* BaHfV2O8 in P-3m1: DFT-HSE06 calculated smallest direct band-gap energy Eg,dir 4.69 eV
* InTeCl in Pmn21, no. 31: HSE06+D3 calculated smallest direct band-gap energy Eg,dir 2.90 eV, density 4.70 g/cm³
* CsNbSe2 in P63/mmc: DFT-r2SCAN calculated smallest direct band-gap energy Eg,dir 0.95 eV
* PdAsP in Cc, no. 9: DFT-HSE06 calculated smallest direct band-gap energy Eg,dir 1.23 eV
* alpha-AlO2H: DFT-HSE06 calculated smallest direct band-gap energy Eg,dir 7.64 eV
* MgTe in P63/mmc, no. 194: DFT-HSE06 calculated smallest direct band-gap energy Eg,dir 1.33 eV; vs measured: MgTe (F-43m): band gap = 3.6 eV
* Sn2Na2S3 in C2/m, no. 12: HSE06+D3 calculated smallest direct band-gap energy Eg,dir 1.83 eV, calculated band gap including spin-orbit coupling 1.47 eV, density 3.70 g/cm³, E_compound − E_competing phases 86 meV per atom
* VK3O4 in P213, no. 198: DFT-HSE06 calculated smallest direct band-gap energy Eg,dir 5.74 eV